Q: What does PBE0 give for magnesium thioindate in #74?
A: The B_0 is 76 GPa.

Task: estimate the GGA-PBE result for calcium tantalum oxynitride in #26.
Answer: a 7.842 Å, b-axis length 5.596 Å and c 5.714 Å

Q: What does revTPSS give for cubic cadmium(II) selenide in #216?
A: The a is 6.143 Å.
In the lab, it shows a = 6.05 Å (β (cubic)).

Q: What does AM05 give for bcc molybdenum?
A: The longitudinal wave velocity v_l is 6.61 km s⁻¹, the S-wave velocity V_S is 3.52 km s⁻¹ and the Debye characteristic temperature is 470 K.
Experimentally, Mo (Im-3m) has a longitudinal speed of sound of 6.29 km/s (293 K), a transverse speed of sound of 3505 m/s, or 3.505 km/s (293 K) and a Debye temperature of 460 K (calorimetric, low-temperature specific heat).

Task: estimate the r²SCANh result for Nd3Ga3Ge2O10S3 in P-62c (on the r2SCAN structure) (remark: 4f levels left out).
Answer: calculated E_g 4.52 eV

Task: estimate the r²SCAN+rVV10 result for AgCd2GaS4 in Pmn21.
Answer: cohesive energy 3.35 eV atom⁻¹

Task: estimate the PBE+D3 result for dicalcium cuprate in #71.
Answer: polycrystalline shear modulus G 66.9 GPa, isotropic modulus of elasticity E 169 GPa, isotropic Poisson's ratio 0.263, C11 182 GPa, C12 34.3 GPa and C13 47.0 GPa

Q: What does r²SCAN+D4 give for cobalt(II) antimonate in #136?
A: The Co spin moment is 2.56 μB.
In experiments on it, the ordered moment is 3.3 μB (for Co, give or take 0.2, extrapolated to 0 K, by neutron diffraction).

Q: What does r²SCAN+D4 give for La4FeSb2Se10 in Pbcm (remark: in its own antiferromagnetic order)?
A: The net spin moment is 0.00 μ_B/atom.

Task: estimate the r²SCAN result for corundum-type dititanium trioxide.
Answer: formation energy per atom -3.15 eV atom⁻¹
In the lab, it shows a formation enthalpy of -3.1526 eV/atom (β, 298 K).

Q: What does HSE06, corrected for spin-orbit coupling give for Mn3Ta2O8 in I41/a?
A: The formation energy per atom is -2.51 eV atom⁻¹.

Task: estimate the vdW-DF3-opt2 result for monoclinic zirconium(IV) oxide.
Answer: formation energy per atom -3.67 eV atom⁻¹
Experimentally, it has a formation enthalpy of -258.2 kcal/mol, or -3.732 eV/atom (baddeleyite).

Q: What does PBE0 give for Ni3Sn-type LaAl3 in P63/mmc?
A: The atomic volume is 22.2 Å3/atom.

Task: estimate the vdW-DF3-opt2 result for Tl6SI4 in #128.
Answer: calculated E_g (direct) 1.45 eV
Experiment gives Tl6SI4 (P4/mnc) a band gap of 2.04 eV (direct).

Q: What does HSE give for yttrium platinum antimonide in #216 (structure relaxed at the r²SCAN level)?
A: The calculated E_g is 0.78 eV.
Experimentally, YPtSb (F-43m) has a band gap of 0.16 eV (high-temperature resistivity).

Q: What does PBE0 give for dicadmium stannate in #55?
A: The atomic volume is 12.7 Å3/atom.
Experiment gives it a volume of 12.51 Å³/atom (diffraction).